First-principles data

Fe3AlSn2 (P6/mmm); DFT (PBEsol); volume 16.2 Å³/atom
Mo2Co2Al (Immm); vdW-DF3-opt1; computed band gap 0.00 eV
CuUKS3 (Cmcm, orthorhombic); DFT (PBEsol); volume 22.7 Å³/atom; vs experimental value: volume 23.66 Å³/atom (293 K, diffraction)
AlIn4P3As2 (Imm2, orthorhombic); DFT (LDA); computed smallest direct gap 0.458 eV